DFT results

compound & space group & system & theory & result & lab value \\
\hline
Mo4WAl & C2/m, no. 12 & +2% equibiaxial strain in (001) & HSE06 & volume 15.7 Å³/atom & - \\
SrSnO3 & Imma, no. 74 & under 10 GPa & rigid-ion Morse (force field) & volume 12.6 Å³/atom & SrSnO3 (Pnma) at ambient pressure: volume 13.07 Å³/atom (diffraction) \\
Ir2ZnGa & Fm-3m, no. 225 & - & PBEsol & bulk modulus 250 GPa & - \\
Co2Ag2Rh3 & Cm, no. 8 & - & PBEsol & formation energy 0.23 eV/atom & - \\
Co4Rh & I4/m, no. 87 & under 16 GPa & PBEsol & density of states within about 0.2 eV of the Fermi level 1.565 states/eV per atom; spin polarisation near the Fermi level -15.07 %; largest spin moment on one atom 1.516 μB; magnetocrystalline anisotropy (positive for an easy axis) 0.038 meV/atom; magnetocrystalline anisotropy per volume (positive for an easy axis) 0.584 MJ/m³; orbital moment of the most magnetic element 0.065 μB & - \\
B2 TiRu & - & - & PBEsol+DMFT & largest lasting moment of a d shell in the paramagnet 0.074 μB; largest instantaneous moment of a d shell 1.555 μB; mass enhancement of the quasiparticles 1.115 & - \\
DyPtSb & I-4m2, no. 119 & - & MACE-MPA-0 (machine-learned potential) & volume 23.9 Å³/atom & - \\
K2TaBr6 & Fm-3m & +2.4% uniaxial strain along [110], other dimensions held & MS0 & density of states within about 0.2 eV of the Fermi level 1.030 states/eV per atom & - \\